rubidium potassium manganese fluoride RbKMnF₄ [I4mm]
functional: GGA-PBE
energy of formation: -2.57 eV per atom

zinc-blende GaAs [F-43m], at 4 GPa
functional: GFN1-xTB (tight binding)
volume: 22.6 Å³ per atom
experiment: GaAs (F-43m) at ambient pressure: volume 22.59 Å³/atom (diffraction)

GeSi2O6 [C2], +1.6% biaxial strain in the (100) plane
functional: GLLB-SC
mean electron mass: 0.58 electron masses

tantalum molybdenum selenide TaMoSe₄, nanosheet
functional: GGA-PBEsol
work function: 5.46 eV

delta-RbPbI₃
functional: B3LYP
calculated band gap: 3.55 eV

ordered In₀.₅Ga₀.₂₅Al₀.₂₅Sb [Cm]
functional: PET-OMat-S (machine-learned potential)
volume: 33.2 Å³ per atom

LiHV₂O₆ [R3]
functional: GGA-PBE
energy of formation: -1.89 eV per atom

wurtzite GaSb, under biaxial strain of -1% in the (0001) plane
functional: GGA-PBEsol
remark: without LO-TO splitting
top optical phonon: 227 cm⁻¹
experiment: GaSb (F-43m): highest zone-centre phonon 226 cm⁻¹ (by Raman scattering, on a bulk sample)